DFT results

trigonal AlThSi$_{2}$ [P$\bar{3}$m1] was studied in r²SCAN, where its product of bulk resistivity and electron mean free path equals 18.9 10⁻¹⁶ Ω m², its ρλ figure of merit along the optimum axis equals 14.5 10⁻¹⁶ Ω m², its ρλ along the worst axis equals 48.7 10⁻¹⁶ Ω m² and its spin polarization of the current (negative for minority spin) equals 0.00 %.
Within r²SCAN, alpha-MnAs [P6$_{3}$/mmc] is found to have a mean atomic volume of 17 Å^3/atom. As measured, MnAs (Pnma) has a volume of 16.73 Å³/atom (diffraction).
monoclinic HgCu$_{2}$SiTe$_{3}$Se [Cm] was studied in HSE06, where its theoretical band gap E$_{g}$ equals 0.7 eV.
LiCuS2 [Cccm] was studied in r²SCAN, where its ΔE$_{f}$ equals -0.5 eV per atom.
The (100) face of cubic NiTiSb [F$\bar{4}$3m] was studied in r²SCAN, where its surface energy σ equals 1.4 J/m^2.
Within r²SCAN, the (001) face of tetragonal InPt$_{5}$Si [P4/mmm] is found to have a surface energy σ of 1.7 J/m^2.
tetragonal ZnLaSbO [P4/nmm] was studied in the RPA on the bulk modulus (on r2SCAN's orbitals), where its bulk modulus in the random-phase approximation equals 69.6 GPa.
Zr6MnBi2 [P-62m] was studied in r²SCAN, where its mean atomic volume equals 23 Å^3/atom.